Calculations on Pt3Si in Pm-3m with DFT (PBEsol) (remark: without LO-TO splitting) yield a top optical phonon of 198 cm-1. Experiment gives Sn3O4 (monoclinic, P21/c) a highest zone-centre phonon of 700 cm⁻¹ (film, 295 K, Raman). With r2SCAN meta-GGA, we obtain for Sn3O4 in Pbam (remark: without LO-TO splitting) a top optical phonon of 625 cm-1. With HSE06 hybrid DFT, we obtain for YCuZnAl2 in I4mm (remark: without LO-TO splitting) a top optical phonon of 305 cm-1. With DFT (PBEsol), we obtain for TaVAsP in Imm2 (remark: without LO-TO splitting) a top optical phonon of 392 cm-1. With rVV10, we obtain for V3Se2 in I4/mmm (remark: without LO-TO splitting) a top optical phonon of 349 cm-1. With DFT (PBEsol), we obtain for Nb3Rh in Fm-3m (remark: without LO-TO splitting) a top optical phonon of 227 cm-1. With rVV10, we obtain for TaNbCSe2 in P3m1 (remark: without LO-TO splitting) a top optical phonon of 550 cm-1. Calculations on Ti2ZrVGe2 in P-4m2 (-0.5% isotropic strain within the (001) plane) with PET-OMat-S (machine-learned potential) (remark: without LO-TO splitting) yield a top optical phonon of 324 cm-1. With optB88-vdW, we obtain for B19 WIr (remark: without LO-TO splitting) a top optical phonon of 180 cm-1. Calculations on Rh5Pb in R32 with HSE06 hybrid DFT (remark: without LO-TO splitting) yield a top optical phonon of 192 cm-1. Calculations on Al2SiSe in I-42d with DFT (PBEsol) (remark: without LO-TO splitting) yield a top optical phonon of 466 cm-1. Calculations on Ga4BAs5 in I-4m2 (uniaxial strain ∥ [100]: +1%) with CHGNet 0.3.0 (machine-learned potential) (remark: without LO-TO splitting) yield a top optical phonon of 364 cm-1. With r2SCAN meta-GGA, we obtain for GaAl3P4 in P3m1 (keeping the GaAl3As4 lattice) (remark: without LO-TO splitting) a top optical phonon of 415 cm-1. Calculations on Lu2Si2O7 in C2/m (+1.5% isotropic strain within the (100) plane) with DFT (PBEsol) (remark: without LO-TO splitting) yield a top optical phonon of 1081 cm-1. Calculations on Nb3SeS5 in R3 with r2SCAN+D3(BJ) (remark: without LO-TO splitting) yield a top optical phonon of 393 cm-1. With r2SCAN+D3(BJ), we obtain for Na2HfO3 in C2/c (remark: without LO-TO splitting) a top optical phonon of 729 cm-1. With DFT (PBEsol), we obtain for RbNaTa2O6 in Fm-3m (remark: without LO-TO splitting) a top optical phonon of 919 cm-1. With r2SCAN meta-GGA, we obtain for MgBe5S2Te4 in P3m1 (+1.5% uniaxial strain along [0001]) (remark: without LO-TO splitting) a top optical phonon of 596 cm-1. Calculations on SrCu2Te2 in I4/mmm (uniaxial strain ∥ [100]: +1.2%) with PET-MAD-S 1.6+D3(BJ) (machine-learned potential) (remark: without LO-TO splitting) yield a top optical phonon of 149 cm-1. With MACE-MPA-0 (machine-learned potential), we obtain for damiaoite (PtIn2) (uniaxial strain ∥ [110]: +1.5%) (remark: without LO-TO splitting) a top optical phonon of 132 cm-1. With HSE06 hybrid DFT, we obtain for MnRhCoSi in F-43m (remark: without LO-TO splitting) a top optical phonon of 285 cm-1. Calculations on K2H2S in C2/c with HSE06 hybrid DFT (remark: without LO-TO splitting) yield a top optical phonon of 4266 cm-1. Calculations on Mn3ZnC in Pm-3m with MACE-MPA-0 (machine-learned potential) (remark: without LO-TO splitting) yield a top optical phonon of 568 cm-1. With MACE-MPA-0 (machine-learned potential), we obtain for RbAuSeO2 in C2/c (remark: doubtful: it relaxed to a cell whose proportions differ from the given one's by over 8%; without LO-TO splitting) a top optical phonon of 656 cm-1.